Calculated properties

DFT (r2SCAN) run on B4AsP3 (P-43m, #215) finished: cell volume per atom = 12.1 Å³/atom
DFT (PBEsol) run on kieserite-type H2CoSO5, nitrogen incorporated on the oxygen sublattice (N(O)) (next to 1 H and 1 S), 5% N finished: net spin magnetic moment per cell = 13 Bohr magnetons, largest local magnetic moment (spin contribution) = 2.583 Bohr magnetons
DFT (LDA) run on intermetallic Sc6Ru5Ag (Immm, #71) finished: average DOS within approximately ±0.4 eV of the Fermi level = 0.649 states/eV per atom
hybrid DFT (HSE06) run on Sn3GeO5 (P21), neutral Sn vacancy (site 2 of 3), 36-atom cell, from the pure elements finished: formation energy = 1.66 eV
SG4 run on potassium sodium zinc fluoride (K2NaZnF6) (I4/m, #87), cadmium incorporated on the zinc sublattice (Cd(Zn)), 1 in 4 finished: average DOS within approximately ±0.4 eV of the Fermi level = 0.609 states/eV per atom
PBE0 run on MgCd2Zn5O8 (Pm) finished: computed widest gap in the density of states around E_F = 2.539 eV, computed energy gap between occupied and unoccupied states = 2.539 eV
r²SCAN+SOC run on strontium rhodium palladium phosphide (SrRhPdP2) (I-4m2, #119), indium incorporated on the palladium sublattice (In(Pd)), 1 in 5 (remark: doubtful: it includes the strain energy of another functional's geometry) finished: substitution energy E_sub = 1.80 eV
r²SCAN+rVV10 run on orthorhombic MgSiO3 perovskite, tellurium incorporated on the magnesium sublattice (Te(Mg)), 1 in 8 finished: substitution energy E_sub = 11.06 eV
DFT (LDA) run on magnesium titanium carbide (MgTi2C) (R3m, #160), (11-20) slab, 4.6 Å film finished: computed band gap = 0.00 eV
PET-OMAD-S (machine-learned potential) run on Ga5P2Sb3 (R3m) (remark: without LO-TO splitting) finished: highest Γ-point phonon frequency = 343 cm^-1
hybrid DFT (HSE06) run on intermetallic Ir3CuZn4 (I4/mmm, #139), (1 0 0) slab, 10.5 Å film finished: average DOS within approximately ±0.2 eV of the Fermi level = 0.247 states/eV per atom
DFT (r2SCAN) run on gallium manganese tungsten oxide (Ga2MnWO8) (Cmmm, #65) finished: total magnetic moment per atom = 0.25 Bohr magnetons per atom
MS-B86bl run on hafnium titanium nitride (Hf4TiN5) (I4/m, #87), (1 1 0) slab, 10.0 Å film finished: work function Φ = 2.44 eV
OFR2 run on Ga5Al3Se4S4 (P3m1, #156), tellurium incorporated on the sulfur sublattice (Te(S)) (site 1 of 4), 1 in 12 finished: computed widest gap in the density of states around E_F = 1.081 eV, computed energy gap between occupied and unoccupied states = 1.081 eV
hybrid DFT (HSE06) run on intermetallic Nb7Ru (I4/mmm, #139), (1 0 0) slab, 11.4 Å film (remark: doubtful: it includes the strain energy of another functional's geometry) finished: specific surface energy = 2.50 J/m2
DFT (r2SCAN) run on cesium tantalum oxide (Cs3TaO4) (I-42m, #121), (1 0 0) slab, 15.3 Å film finished: ionisation energy = 4.76 eV
hybrid DFT (HSE06) run on Ag12InAl3 (P4/mmm), neutral Al interstitial, 32-atom cell finished: average DOS within approximately ±0.4 eV of the Fermi level = 0.250 states/eV per atom
DFT (PBEsol) run on Mg3WPt12 (P4/mmm) finished: average DOS within approximately ±0.4 eV of the Fermi level = 0.685 states/eV per atom
HISS run on Y3PSe2, (10-10) thin film, about 14 Å thick ({211} on the underlying cubic axes), with In for the outermost Y finished: work function Φ = 4.13 eV
WC run on titanium nickel phosphide (TiNiP) (Pnma, #62), (0 0 1) slab, 10.3 Å film (remark: doubtful: it includes the strain energy of another functional's geometry) finished: specific surface energy = 2.63 J/m2
DFT (PBEsol) run on La6Sc3Pd2Ir10Sb9 (P2, #3), far pair finished: average DOS within approximately ±0.4 eV of the Fermi level = 0.632 states/eV per atom
DFT (PBEsol) run on K2NiF4-type Sr2RuO4 finished: cell volume per atom = 13.3 Å³/atom; vs observed: volume = 13.63 Å³/atom (295 K, diffraction)
DFT (PBEsol) run on CaRhZn (Pnma) finished: bulk modulus B = 85 GPa
hybrid DFT (HSE06) run on CdHg2C3N6 (C2/m) finished: theoretical density = 6.288 g/cm3, avg. NN distance r_NN = 1.525 Å, lattice parameter a = 6.319 Å, b-axis lattice constant = 10.94 Å, c-axis lattice parameter = 5.280 Å, conventional-cell β = 113.5 °